Formula	Symmetry	Case	Functional	Remark	Result	measured
hydrogenated a-SiC containing 42 atom % H (Si40C44H60 supercell)	-	one Kr atom, at one cell's bottleneck, centred 1.42 Å from the nearest atom of the undisturbed glass, closest contact Kr to H 2.28 Å, at the transition state	r2SCAN+rVV10	the glass is a bond-switching model	highest harmonic frequency of the guest (host atoms fixed) 200 cm⁻¹; 2nd highest harmonic frequency of the guest (host atoms fixed) 150 cm⁻¹	-
the reaction SiH3SiH2SiH2* → SiH3SiH2* + SiH2* on Si-terminated MnP-type RhSi(011) (axes b < a < c)	-	-	r2SCAN+rVV10//rev-vdW-DF2	not checked against measurements; an adsorbate has partly split	reaction energy at infinite separation of the adsorbed species -0.70 eV	-
adsorbate-free Mo(110)	-	C atom (in CH3; bonded to 3 H, and to 3 Mo of the surface) of reacted AlHMe2 (split into CH3Al (on Mo), H (on Mo) and CH3 (on Mo)), coverage 0.89 per nm²	RPBE ΔSCF on r2SCAN+rVV10 geometries	its lab check passed, but had no case like this; other products may be lower	C 1s core-level binding energy relative to EF (calibrated against one experimental peak) 284.25 eV	-
bare W(110)	-	reaction HfCl4 → HfCl3* + Cl* at a full inhibitor layer of acetic acid (bound by AcOH → C2H3O2* + ½ H2; 7.4 per nm²), 1.48 nm² cell	r2SCAN+rVV10	not checked against measurements; from a constrained structure, not a true saddle; the inhibitors move aside, over an unknown barrier; the top may be a constrained point on the way into the layer	transition-state energy relative to the separated reactants 0.62 eV; activation energy from the adsorbed state 1.65 eV; transition-state energy difference between the inhibited and uninhibited surfaces (inhibited − uninhibited, each at its best site) 3.64 eV	-
ScRh3C	Pm-3m	r2SCAN structure	r2SCAN+SOC	its Fermi surface is small, so slight doping could change this greatly	⟨vF⟩ 3.43 ×10⁵ m/s	-
clean RuAl(110)	-	surface Ru atom (bonded to 6 Al and 4 Ru, and to N and Ta of the adsorbate; 0.3 Å above the adsorbate-free surface's top heavy atom; one of 2 alike) beside reacted Ta(NMe2)5 (split into C8H24N4Ta (on Al and Ru), C2H5N (on Al and Ru) and H (on Ru)), coverage 1.00 per nm²	r2SCAN+rVV10	other products may be lower	shortest Ru–Al bond 2.52 Å; Ru-Al bond length (max) 2.81 Å; shortest Ru-Ru bond distance 2.91 Å; d_max(Ru–Ru) 3.24 Å; d(Ru–N_ads) 2.22 Å; d(Ru–Ta_ads) 2.69 Å	-
diamond cubic Si	Fd-3m	Na on Si's site, with the pure elements as reservoirs	r2SCAN with HSE06 band edges	not checked against measurements	midgap formation energy 3.94 eV; most stable charge state with the Fermi level at midgap 0.00 e	-
Pd	-	-	rev-vdW-DF2	-	volume 15.0 Å³/atom	volume = 14.75 Å³/atom (diffraction)
gaseous RhMe⁺	-	cation of: methylrhodium	ωB97M-V//ωB97X-D3(BJ)	-	spin degeneracy of the electronic ground state 2	-
t-phase HfO2 (space group P42/nmc) with 3.12 cation% C	-	stress-free, one quasi-random Hf31CO64 cell	r2SCAN+rVV10	the tetragonal cell is distorted, and is tetragonal only on average	Bader charge of C (average) 2.36 e; Bader charge of Hf (average) 2.73 e; Bader charge of O (average) -1.36 e	-
polar orthorhombic HfO2	Pca21, no. 29	Si_i migration, path: the lowest for long-range travel along one line, charge +4	HSE06	not checked against measurements	E_mig 2.00 eV	-
NiAl	Pm-3m	Mo on Ni's site	PBEsol on r2SCAN geometries	not checked against measurements	E_sol(Mo), μ_Mo = E_bulk(Mo), μ_Ni = E_bulk(Ni) 1.99 eV	-